Simulation summary

[PBEsol] Sr2MgB2O6 (space group C2/m), (100) surface, 3.9 Å film: ionization energy = 4.16 eV
[PBE+rVV10L] pyrite-type CdS2, (001) facet, film thickness 15.7 Å: ionization energy = 4.97 eV
[PBE0] SnSiGe (space group Cm, monoclinic), (010) facet, H-terminated 6.3 Å slab: ionization energy = 5.49 eV
[LDA] MgZnO2 (space group P4/mmm, tetragonal), (110) facet, film thickness 10.6 Å: ionization energy = 4.62 eV
[HSE06] Li5NCl2 (space group R-3m), (11-20) surface, 3.6 Å film: ionization energy = 3.76 eV
[r²SCAN] 2H-WS2 (space group P63/mmc), sheet, 5 layers: ionization energy = 5.33 eV; vs experimental value: WS2 (R3m): ionisation energy = 5.74 eV (film, 1 layer)
[MS2] GaS (space group P6_3mc, hexagonal), freestanding sheet, 2-layer-thick film: ionization energy = 6.11 eV; vs experimental value: GaS (P63/mmc): ionisation energy = 6.5 eV
[PBEsol] LaSi2NbO8 (space group I-4m2, tetragonal), (100) facet, film thickness 3.4 Å: ionization energy = 6.75 eV